Task: estimate the PBE result for MgCuAs (P4/nmm).
Answer: volume per atom 16.9 Å³ per atom
Measurements on it find a volume of 16.31 Å³/atom (diffraction).

Q: What does PBE give for Ga5AlSb3P3 (Cm)?
A: The heat of formation is -0.26 eV/atom.

Task: estimate the LDA result for W4SeTe7 (Pm).
Answer: computed bandgap energy 0.00 eV

Q: What does PET-MAD-S 1.6 (machine-learned potential) give for the (111) surface of cesium hexaiodostannate (Cs2SnI6) (Fm-3m) (t_film = 13.3 Å)?
A: The surface formation energy is 0.07 J/m2.

Task: estimate the HSE06+D3(BJ) result for a two-dimensional (2D) nanosheet of indium monosulfide (InS).
Answer: computed maximum gap around the Fermi energy 2.878 eV and computed E_LUMO − E_HOMO 2.878 eV

Q: What does PBEsol give for Hf2SiGeO8 (Immm)?
A: The crystal density is 7.621 g/cm3, the mean nearest-neighbour distance is 1.877 Å, the length of lattice vector a is 6.010 Å, the lattice constant b is 6.456 Å, the lattice parameter c is 6.578 Å and the Si–neighbour distance averaged over the 6 closest atoms is 1.842 Å.

Q: What does SevenNet-l3i5 (machine-learned potential) give for the neutral point defect V_Ti in Hf2Ti2C3N (R-3m) (32-atom supercell, elemental reference states)?
A: The formation enthalpy is 7.42 eV.

Q: What does PBE give for fcc elemental silver (remark: doubtful)?
A: The DOS near E_F (about ±0.2 eV) is 0.256 states/eV per atom.